According to rev-vdW-DF2+SOC, Ti2VCu (P4_2/mmc) has an electronic DOS in a window of about ±0.4 eV centered on the Fermi energy of 1.109 states/eV per atom.
At the mBEEF level, Hf2Nb2Al3 (P6/mmm) shows an electronic DOS in a window of about ±0.2 eV centered on the Fermi energy of 0.753 states/eV per atom.
At the HSE06 level, ordered In0.5Sc0.5BN2 (I-42m) shows a calculated E_g^dir of 3.501 eV.
According to GAM, ZnCrO3 (R-3) has an electronic DOS in a window of about ±0.2 eV centered on the Fermi energy of 0.621 states/eV per atom, a spin polarization near the Fermi level of 100 % and a maximum local spin moment of 2.365 Bohr magnetons.
At the HSE06 level, CaFeOS (Cmc2_1) (with the lattice vectors of CaCoOS) shows a calculated bandgap energy of 2.67 eV. In experiments on unstrained CaFeOS (polar hexagonal layered, CaZnOS type, P63mc), the band gap is 1.43 eV (powder, diffuse reflectance UV-visible spectroscopy).
At the PBEsol level, CSi3 (R3m) shows an electronic DOS in a window of about ±0.2 eV centered on the Fermi energy of 0.215 states/eV per atom.
At the GFN1-xTB (tight binding) level, B2Ga2Al3P7 (R3m) shows a Hill shear modulus of 40.05 GPa, a Hill-averaged Young's modulus of 104.2 GPa, an elastic modulus C11 of 136.8 GPa, an elastic modulus C12 of 67.39 GPa, an elastic modulus C13 of 49.45 GPa and an elastic modulus C33 of 179.7 GPa.
At the PBEsol level, SrPt2As2 (I4/mmm) shows a bulk modulus B_0 of 111 GPa.
According to HSE06, SrLaAgIn (F-43m) has a lowest optical phonon frequency at Γ (imaginary shown as negative) of 53.99 cm^-1.
According to PBEsol, CdIn2GeO6 (R3) has an elastic modulus C33 of 211.0 GPa, an elastic modulus C44 of 48.00 GPa, a ν_H of 0.341, a v_L (polycrystal) of 5.821 km s⁻¹, a polycrystalline shear wave velocity of 2.860 km s⁻¹ and an elastic-constant Debye temperature T_D of 417.7 K.
At the vdW-DF2 level, TaTi2N3 (P31m) shows an atomic volume of 13.3 Å³ per atom.
According to optB88-vdW, TaWZr2C4 (P2/m) has an electronic DOS in a window of about ±0.2 eV centered on the Fermi energy of 0.314 states/eV per atom.